First-principles data

Hf2ZrSe3Te3 (space group Cm), sheet, 1 layer by PBE+D3(BJ) -> work function Φ 4.85 eV
FeTaO4 (space group P21/c), neutral O interstitial, 36-atom cell, from the pure elements by WC (remark: doubtful: it includes the strain energy of another functional's geometry) -> ΔE_f 1.09 eV
ZrO2 (space group P42/nmc), (100) surface, 7.2 Å film by PBE -> E_vac − E_CBM 2.32 eV [expt.: ZrO2 (phase not stated): electron affinity 2.5 eV]
B3 AlSb(110) slab, 13.1 Å thick film by PBEsol -> calculated bandgap energy 0.58 eV [expt.: bulk AlSb (F-43m): band gap 1.6 eV]
ZnCd2Te3(100) slab (space group Imm2, orthorhombic), 8.9 Å thick film by PBEsol -> E_vac − E_CBM 3.71 eV
cubic AlP(110) slab, 9.7 Å thick film by PBE+D3 -> ionisation energy 5.72 eV
ZrCd2O4 (space group Fd-3m, cubic), neutral point defect Va(Zr), periodic cell with 28 atoms by SCAN -> calculated largest eigenvalue gap in the neighborhood of the Fermi level 1.474 eV, calculated electronic gap between occupied and empty levels 0.139 eV
SnAuCu(001) slab (space group I4/mmm, tetragonal), 19.2 Å thick film by PBE (remark: doubtful) -> electronic DOS in a window of about ±0.2 eV centered on the Fermi energy 0.349 states/eV per atom
Heusler LuCu2In (space group Fm-3m) by PBE -> volume 17.7 Å³/atom [expt.: volume 17.24 Å³/atom (diffraction)]
cubic perovskite MgCsF3 by PBEsol -> calculated bandgap energy 6.88 eV
BaHfSbBi(11-20) slab (space group R3m, rhombohedral), 8.8 Å thick film by PBE -> E_vac − E_CBM 3.39 eV
ZrTeSe, two-dimensional structure by PW91 -> work function Φ 5.01 eV
orthorhombic MgGeN2 (space group Pna21) by PBEsol -> formation energy from the elements -0.67 eV/atom
ordered Hf0.5Zr0.5H2(010) slab (space group C2/m, monoclinic), 7.0 Å thick film by PBEsol (remark: doubtful: it includes the strain energy of another functional's geometry) -> surface energy per unit area 2.01 J/m^2
GeSi2 (space group P1, triclinic), point defect Sb(Ge) (next to 1 Ge and 3 Si), 1 out of 8 by PBEsol -> calculated largest eigenvalue gap in the neighborhood of the Fermi level 0.328 eV, calculated electronic gap between occupied and empty levels 0.000 eV
cubic TiBaO3 (space group Pm-3m, cubic), neutral point defect Va(Ba), relative to the pure elements, supercell of 40 atoms by optB88-vdW (remark: doubtful: it includes the strain energy of another functional's geometry) -> ΔE_f 9.11 eV